SnHfSiO6 (space group P1) was studied in r²SCAN, where its calculated lowest direct bandgap equals 3.975 eV. Within PET-OMat-S+D3(BJ) (machine-learned potential), B20 CoSi (+2.4% biaxial strain in the (111) plane, other dimensions held) is found to have a lowest zone-center optical phonon frequency (negative if imaginary) of 171.4 1/cm. Ti3MoAl8 (space group Amm2) (-1.5% uniaxial strain along [100]) was studied in TPSS, where its average DOS within approximately ±0.4 eV of the Fermi level equals 0.547 states/eV per atom. Within MACE-MPA-0 (machine-learned potential), HfVSe4 (space group Pc) is found to have a bulk modulus B of 43 GPa. Within GGA-PBEsol, HfTi2V2N5 (space group Immm) (+1.5% shear strain between [100] and [001]) is found to have an average nearest-neighbour interatomic distance of 2.064 Å, a distance from nitrogen to the closest atom in its first coordination shell of 2.037 Å and a longest N–neighbour distance in the first coordination sphere of 2.210 Å. Within WC, rock-salt CrN (space group Fm-3m) (remark: not the ground state) is found to have a magnetization M of 0.89 Bohr magnetons per atom. A 2D form of GeTe (+3% biaxial strain in its plane) was studied in GGA-PBEsol, where its electron affinity equals 3.57 eV. Li (space group Fm-3m) (+1% biaxial strain in the (111) plane) was studied in PW91, where its volume per atom equals 20.7 Å^3/atom. When unstrained Li (Fm-3m) is measured, the volume is 21.35 Å³/atom (diffraction).